Simulation summary

At the HSE06 level, rhombohedral ordered MgIn1.5Al0.5O4 (R-3m, #166) shows a calculated electronic band gap of 3.78 eV. At the HSE12s level, monoclinic CoFe2Ge (C2/m, #12) shows a calculated electronic band gap of 0.00 eV. At the r²SCAN level, trigonal Cr2O (P-3m1, #164) (remark: not the ground state; doubtful) shows a calculated electronic band gap of 0.00 eV. According to r²SCAN, A15 V3Ir (Pm-3n) (+1.5% shear strain between [001] and [110]) has a calculated electronic band gap of 0.00 eV. In experiments on unstrained V3Ir (A15, Pm-3n), the band gap is 0 eV (a metal, no gap). At the LDA level, Tl2PtBr5Cl (I4mm) shows a calculated electronic band gap of 0.95 eV. According to HSE06, hexagonal NaBrF2 (P63/mmc, #194) (at 12 GPa) has a calculated electronic band gap of 2.39 eV. According to LAK, orthorhombic HfGe2 (Fddd, #70) has a calculated electronic band gap of 0.00 eV. Measurements on HfGe2 (Cmcm) find a band gap of 0 eV (a metal, no gap). According to PBEsol, rhombohedral PdNi (R-3m, #166) (lattice fixed to that of NiCu) has a calculated electronic band gap of 0.00 eV. According to r²SCAN, RbCsZn2As2 (P-3m1) has a calculated electronic band gap of 0.73 eV. At the r2SCAN+D4 level, triclinic H2AlBr5 (P1, #1) shows a calculated electronic band gap of 4.91 eV. At the PBEsol+DMFT level, cubic Tl2MoNaF6 (Fm-3m, #225) shows a calculated electronic band gap of 3.08 eV. At the rev-vdW-DF2 level, triclinic TiCu2BaS3Se (P1, #1) shows a calculated electronic band gap of 0.89 eV. At the AM05 level, orthorhombic MgSrBa (Imma, #74) shows a calculated electronic band gap of 0.00 eV. At the HSE06 level, tetragonal Ag4Sc (I4/m, #87) shows a calculated electronic band gap of 0.00 eV. According to QSGW, hexagonal AlAgO2 (P63/mmc, #194) has a calculated electronic band gap of 3.73 eV. Experimentally, AlAgO2 (Pna21) has a band gap of 2.83 eV. At the HSE06 level, MgCrO4 (P21/c) (on the lattice of MgMoO4) shows a calculated electronic band gap of 4.32 eV. According to PBEsol+SOC, ZnAl4As4Se (R3m) has a calculated electronic band gap of 1.29 eV. At the HSE06 level, tetragonal ThNBr (P4/nmm, #129) ((001) biaxial strain, ε = -1.5%) (remark: doubtful: it relaxed to a cell whose proportions differ from the given one's by over 8%) shows a calculated electronic band gap of 3.74 eV. At the PBEsol level, orthorhombic Al2Te3 (Imm2, #44) shows a calculated electronic band gap of 0.85 eV. As measured, Al2Te3 (phase not stated) has a band gap of 2.5 eV. According to r²SCAN, wolframite-type TaGaO4 (uniaxial strain ε = +1% along [100]) has a calculated electronic band gap of 4.08 eV. Measurements on unstrained TaGaO4 (P2/c) find a band gap of 4.61 eV (powder, diffuse reflectance). At the HSE06 level, tetragonal CaSrSi (P42/mmc, #131) shows a calculated electronic band gap of 0.62 eV. At the HSE06 level, orthorhombic ordered Mg0.75Zn0.25O (Pmmm, #47) (ε_biax = +2.4% in the (001) plane, all other strains zero) shows a calculated electronic band gap of 4.54 eV. According to HSE06, trigonal W2PtCoP4 (P-3m1, #164) has a calculated electronic band gap of 0.00 eV. At the HSE06 level, rhombohedral ordered Cd0.2Hg0.8Se0.2Te0.8 (R3m, #160) ((11-20) biaxial strain, ε = +3%) shows a calculated electronic band gap of 0.00 eV. At the PBEsol level, orthorhombic AuAgY2Ca2Se2Te4 (Amm2, #38) shows a calculated electronic band gap of 0.69 eV. According to HSE06, monoclinic AlIn2PSb2 (Cm, #8) (at 2 GPa) has a calculated electronic band gap of 1.12 eV. At the DD-r2SCANH level, ferroelectric LiNbO3 (R3c) shows a calculated electronic band gap of 5.71 eV. Measurements on it find an optical gap of 3.78 eV (ferroelectric, direct, optical absorption). At the HSE06@PBE level, cubic PdCs2Cl6 (Fm-3m, #225) shows a calculated electronic band gap of 2.65 eV. At the HSE06 level, rhombohedral NaHSe (R-3m, #166) shows a calculated electronic band gap of 3.55 eV. According to HSE06, NaLiTe (F-43m) has a calculated electronic band gap of 3.31 eV. According to HSE06, rhombohedral InCdPSe (R3m, #160) (lattice fixed to that of CdInPS) has a calculated electronic band gap of 1.62 eV. According to BEEF-vdW, orthorhombic Cu3AgRu2 (Amm2, #38) (at 3 GPa) has a calculated electronic band gap of 0.00 eV.